Simulation summary

- Mn2Ga2Se5, sheet, two layers, parallel, Se over a deeper Se: r2SCAN+rVV10 (remark: doubtful) electron spin polarization in an energy window around E$_{F}$ 75.35 %
- hexagonal InPd$_{2}$CoSb (space group P$\bar{6}$m2, No. 187): r²SCAN (remark: doubtful) net magnetic moment μ 0.2 μB per atom
- orthorhombic CuSr$_{2}$O$_{3}$ (space group Immm, No. 71): OFR2 (remark: doubtful: it includes the strain energy of another functional's geometry) E$_{f}$ -2.2 eV atom⁻¹
- tetragonal Co$_{2}$Fe$_{4}$SiGe (space group P$\bar{4}$m2, No. 115), 1 + 1 superlattice: GGA-PBEsol mean atomic volume 11 Å³/atom
- monoclinic In$_{2}$CaSrBaSb$_{4}$ (space group Cm, No. 8), 1 + 1 superlattice: GGA-PBEsol mean atomic volume 32 Å³/atom
- Ga2SSe2 (space group I41md): r2SCAN+rVV10 median optical excitation energy 5.957 eV
- BaSrS6 (space group Pc), 2 + 2 superlattice: r²SCAN mean atomic volume 27 Å³/atom
- tetragonal IrRuLaAsSi (space group P4mm, No. 99), 1 + 1 superlattice: r²SCAN density of electronic states g(E) within roughly 0.4 eV on either side of the Fermi level 0.438 states/eV per atom
- OsRuAl4 (space group Pmc21), 1 + 1 superlattice: GGA-PBEsol E$_{f}$ -0.5 eV atom⁻¹
- tetragonal Ag$_{2}$BaSbAs (space group P4/mmm, No. 123), 2 + 2 superlattice: GGA-PBEsol mean atomic volume 25 Å³/atom
- tetragonal IrCeSi (space group I4$_{1}$md, No. 109): PET-OMat-S (machine-learned potential) mean atomic volume 21 Å³/atom; vs experiment: IrCeSi (P213): volume 20.75 Å³/atom (diffraction)
- YCu3AsP (space group P3m1), 1 + 1 superlattice: LDA density of electronic states g(E) within roughly 0.4 eV on either side of the Fermi level 0.119 states/eV per atom
- Ti2AgAu (space group P2/m), 2 + 2 superlattice: GGA-PBEsol density of electronic states g(E) within roughly 0.4 eV on either side of the Fermi level 1.141 states/eV per atom, electron spin polarization in an energy window around E$_{F}$ 3.67 %, highest spin magnetic moment among all atomic sites 0.442 μ_B
- orthorhombic CdMgBeSSe$_{2}$ (space group Pmm2, No. 25), 1 + 1 superlattice: HSE calculated band gap 2.7 eV
- orthorhombic BiInAu$_{3}$Sb (space group Cmme, No. 67), 2 + 2 superlattice: r²SCAN density of electronic states g(E) within roughly 0.4 eV on either side of the Fermi level 0.447 states/eV per atom
- orthorhombic TiMgO$_{3}$ (space group Cmcm, No. 63): HSE volumetric mass density 4.162 g/cm3, avg. NN distance r$_{NN}$ 1.967 Å, unit cell dimension a 2.859 Å, unit cell dimension b 9.360 Å, cell length c 7.166 Å, average distance between Ti and its 6 nearest neighbours 1.955 Å; vs experiment: TiMgO3 (rhombohedral, R-3): density 3.84 g/cm³